coesite (silica), +2% biaxial strain in the (100) plane; evGW0@r²SCAN; computed smallest direct gap: 9.099 eV; median energy of the optical transitions: 17.21 eV [experimental value: unstrained SiO2 (P42/mnm): optical gap = 8.75 eV (single crystal, 290 K, optical absorption threshold)]
rock-salt ZnO in Fm-3m; DFT (LDA); computed band gap: 0.80 eV [experimental value: ZnO (wurtzite, P63mc): band gap = 3.2 eV]
Mn2Ga2Se5 in P-3m1; rVV10 (remark: not the ground state); Young's modulus (Hill average): 48.84 GPa; elastic constant C11: 74.23 GPa; elastic constant C12: 26.09 GPa; elastic constant C13: 18.96 GPa; elastic constant C33: 64.31 GPa; elastic constant C44: 13.09 GPa
Sc2CoIn in P4/mmm; DFT-PBEsol; orbital moment of the most magnetic element: 0.037 μB